Crystal, Space group, System, lab value, Theory, Average volume per atom [Å³ per atom]
monoclinic FeNbO4, P2/c, (001) plane strained biaxially by +2%, unstrained FeNbO4 (P2/c): volume 10.82 Å³/atom (diffraction), GGA-PBEsol, 11
Na3ClI2, Imm2, -, -, HSE06 hybrid DFT, 39